Formula & Symmetry & Case & Method & Remark & Polycrystalline longitudinal elastic wave velocity vl [km s⁻¹] & Transverse sound velocity vt of the polycrystalline aggregate [km s⁻¹] & Debye temperature from elastic constants [K] & observed \\
\hline
Sn3As4 & P-43m & - & PET-OMat-S (machine-learned potential) & - & 3.739 & 2.291 & 244.8 & - \\
In2AsSb & P-4m2 & - & GGA-PBEsol & doubtful: the k-mesh, or the interpolation on it, may be too coarse & 3.683 & 1.924 & 203.4 & - \\
rock-salt manganese telluride & #225 & - & PET-OMat-S (machine-learned potential) & not the ground state & 3.514 & 1.895 & 218.6 & MnTe (P63/mmc): Debye temperature = 166 K (calorimetric, from heat capacity at 80 to 100 K); MnTe (hexagonal, P63/mmc): longitudinal speed of sound = 3.42 km/s (82 K, in 40 kOe magnetic field), transverse speed of sound = 1.73 km/s (321 K, in 40 kOe magnetic field) \\
FeCr2Te4 & #227 & - & MACE-MPA-0 (machine-learned potential) & - & 3.312 & 1.747 & 196.4 & FeCr2Te4 (C2/m): Debye temperature = 199 K (single crystal, calorimetric, T^3 term of the heat capacity) \\
ZrC (zirconium carbide) & #225 & at the lattice parameters of NbC & PET-OMat-S (machine-learned potential) & - & 9.444 & 5.494 & 805.7 & unstrained ZrC (NaCl type, Fm-3m): Debye temperature = 649 K (calorimetric) \\
Mg4SnSiO8 & #216 & - & rigid-ion Morse (force field) & - & 7.429 & 3.749 & 566.6 & - \\
rock-salt lanthanum phosphide & #225 & - & AM05 & - & 5.104 & 2.954 & 326.3 & - \\
ordered Mg0.75Zn0.25Se & #215 & at the lattice parameters of ZnCd3Se4 & PET-OMat-S (machine-learned potential) & - & 4.187 & 2.379 & 258.6 & - \\
LiRhIn2 & #225 & - & PET-OMAD-S (machine-learned potential) & - & 4.176 & 2.112 & 276.5 & - \\
Hf3NbO8 & #221 & - & r2SCAN+rVV10 & - & 6.688 & 3.489 & 530.9 & - \\
MnFeNi6 & #225 & - & MACE-MPA-0 (machine-learned potential) & - & 6.403 & 3.496 & 517.7 & - \\
L12 NbZn3 & #221 & - & MACE-MPA-0 (machine-learned potential) & - & 6.047 & 3.359 & 448.2 & - \\
Ni3Pt & #221 & at the lattice parameters of Ni3Fe & MACE-MPA-0 (machine-learned potential) & - & 6.310 & 3.157 & 471.8 & - \\
TiNi4Al & #216 & - & MACE-MPA-0 (machine-learned potential) & - & 6.056 & 3.151 & 454.6 & - \\
rock-salt indium nitride & - & - & GGA-PBE & - & 5.921 & 3.409 & 479.9 & InN (wurtzite, P63mc): Debye temperature = 660 K (calorimetric, calorimetry) \\
NiGeAs & #216 & - & SevenNet-0 (machine-learned potential) & - & 4.412 & 1.520 & 202.5 & - \\
KBaZrNbO6 & #216 & - & MACE-MPA-0 (machine-learned potential) & - & 7.219 & 4.118 & 559.6 & - \\
CsCl-type RhMn & - & - & MACE-MPA-0 (machine-learned potential) & - & 5.650 & 2.896 & 399.2 & - \\
Heusler VCo2Al & - & - & MACE-MPA-0 (machine-learned potential) & - & 6.225 & 2.697 & 397.7 & - \\
VRuSb & #216 & at the lattice parameters of NbRuSb & PET-OMat-S+D3(BJ) (machine-learned potential) & - & 4.184 & 2.116 & 263.6 & - \\
CsAlO2 (cesium aluminate) & #227 & - & PET-OMat-S (machine-learned potential) & - & 5.661 & 3.155 & 404.7 & - \\
CdTe (cadmium telluride) & #225 & at the lattice parameters of SnTe & PET-OMAD-S (machine-learned potential) & - & 2.815 & 1.532 & 162.0 & unstrained CdTe (F-43m): longitudinal speed of sound = 3.08 km/s; unstrained CdTe (zincblende, F-43m): transverse speed of sound = 1.7 km/s (300 K), Debye temperature = 160 K (calorimetric, low-temperature limit) \\
VMn & #221 & - & PET-OMat-S (machine-learned potential) & - & 7.113 & 3.942 & 573.5 & - \\
rock-salt magnesium oxide & - & - & PET-OMAD-S (machine-learned potential) & - & 9.657 & 5.963 & 928.4 & longitudinal speed of sound = 9.708 km/s (rock salt, 298 K, Hill average from single-crystal constants, ultrasonic pulse), transverse speed of sound = 6.04 km/s (rock salt, polycrystal), Debye temperature = 942 K (298 K, from elastic constants, sound velocities) \\